Simulation summary

When cubic Co₃MgRb₄F₁₂ (Im3̄m) is calculated with PBE+U, the lattice parameter a is 8.320 Å.
When tetragonal ordered Ga₀.₂₅Al₀.₇₅N (P4̄m2) (-3.6% (110) biaxial strain) is calculated with BLYP, the lowest zone-center optical phonon frequency (negative if imaginary) is 185.3 cm⁻¹.
We ran HSE06 on trigonal ordered Sc₀.₅Ga₀.₅N (P3m1) (in the AlGaN₂ lattice) and found that its theoretical E_gap is 4.39 eV.
We ran PBE on orthorhombic PbAu₄SiSb₄ (Amm2) (remark: doubtful) and found that its density of states within about 0.2 eV of the Fermi energy is 0.498 states/eV per atom.
When zinc blende ZnO is calculated with PBEsol, the theoretical E_gap is 0.60 eV. Experiment gives ZnO (F-43m) a band gap of 3.27 eV (zinc blende).
We ran HSE06 on rhombohedral AlFeBi₂O₆ (R3̄) (-1% (0001) biaxial strain) and found that its net magnetization is 0.50 Bohr magnetons per atom.
We ran PBE on rhombohedral HfLi₈O₆ (R3̄) (+2% (0001) biaxial strain) and found that its cell volume per atom is 9.2 Å³/atom.
We ran Stillinger-Weber (force field) on monoclinic ZnCd₃S₂Se₂ (Pm) (uniaxially strained by +1.5% along [010]) and found that its cell volume per atom is 25.1 Å³/atom.
When monoclinic AlAuRu₃B₇ (Pm) (ε_biax = +2% in the (001) plane, all other strains zero) is calculated with PBE, the density of states within about 0.4 eV of the Fermi energy is 0.299 states/eV per atom.
When fcc Li is calculated with PBE+D3(BJ), the cell volume per atom is 18.9 Å³/atom. In experiments on it, the volume is 21.35 Å³/atom (diffraction).
When orthorhombic TiZrBa₂O₆ (Amm2) (-3% (001) biaxial strain) is calculated with PBEsol, the conduction-band effective mass is 0.61 m₀.
We ran PBEsol on triclinic Al₂Ga₃InP₂As₄ (P1) (P1 ordering, 50% unlike pairs) and found that its cell volume per atom is 22.7 Å³/atom.
When monoclinic Ga₃InAs₃Sb (Cm) (uniaxially strained by +3% along [001]) is calculated with r²SCAN, the cell volume per atom is 26.1 Å³/atom.
We ran PBE+U on hexagonal GaCrZn₂O₅ (P6₃/mmc) and found that its cell volume per atom is 11.4 Å³/atom.
We ran PET-MAD-S 1.6 (machine-learned potential) on cubic NaAu₂ (Fd3̄m) (in the Au₂Bi lattice) and found that its polycrystalline P-wave velocity is 2.787 km s⁻¹, its shear sound speed (polycrystalline) is 1.370 km s⁻¹ and its Debye temperature from elastic wave velocities is 164.4 K.
When cubic HgMgF₃ (Pm3̄m) is calculated with MACE-MPA-0 (machine-learned potential), the cell volume per atom is 13.2 Å³/atom.